First-principles data

CsCaCl3 (P4/mbm) | r²SCAN+D4+SOC | computed band-gap energy: 6.12 eV
InBiS<sub>3</sub> (#11) | r²SCAN0 | computed band-gap energy: 2.84 eV; vs measured: InBiS3 (Pnma): band gap = 1.3 eV (film, 500 nm, optical absorption)
B2 RuV (#221), +1% biaxial strain in the (110) plane | r²SCAN+D3(BJ)-ATM | computed band-gap energy: 0.00 eV; vs measured: unstrained RuV (CsCl type, Pm-3m): band gap = 0 eV (a metal, no gap)
CdGaSbTe (R3m), +1.5% biaxial strain in the (0001) plane | HSE06 hybrid DFT | computed band-gap energy: 0.44 eV
AlGaInP<sub>3</sub> (#156) | DFT (PBEsol) | computed band-gap energy: 1.08 eV
PbSiC (Cm) | r2SCAN meta-GGA | computed band-gap energy: 0.00 eV
LiSrAs (#194) | optB88-vdW | computed band-gap energy: 1.33 eV
Y<sub>2</sub>LuLaO<sub>6</sub> (#6), -0.5% uniaxial strain along [100] | r2SCAN meta-GGA | computed band-gap energy: 4.41 eV
Mo<sub>2</sub>TaS<sub>5</sub>Se (#156) | r²SCAN+D3(BJ) | computed band-gap energy: 0.00 eV
V<sub>3</sub>S<sub>2</sub> (#139), at 6 GPa | HSE06+D3(BJ) | computed band-gap energy: 0.00 eV
ordered PbS<sub>0.5</sub>Te<sub>0.5</sub> (#31) | HSE06 hybrid DFT | computed band-gap energy: 0.82 eV
Ta4AsP3 (Cm) | HSE06 hybrid DFT | computed band-gap energy: 0.00 eV